Calculated properties

- rhombohedral SrNa2GeS4 (space group R3c, #161): HSEsol calculated min. direct gap 3.82 eV; vs experimental value: band gap = 3.8 eV (powder, optical absorption edge)
- alpha-dilithium oxide, using the r²SCAN-relaxed structure: DD-r2SCANH calculated min. direct gap 9.36 eV
- K2B4O7 (space group P-1): HSE06 calculated min. direct gap 6.58 eV
- 1T-stannic selenide (space group P-3m1, #164): PBE0 calculated min. direct gap 2.54 eV; vs experimental value: smallest direct gap = 1.97 eV (CdI2 type, single crystal, 77 K, allowed direct transitions, optical absorption edge)